Computed values

As measured, HgS (F-43m) has a volume of 25.05 Å³/atom (diffraction). With r²SCAN, we obtain for beta-HgS (F-43m) an atomic volume of 26.2 A^3/atom.

With PET-MAD-S 1.6 (machine-learned potential), we obtain for Bi3V6Sb (#160) an atomic volume of 18.8 A^3/atom.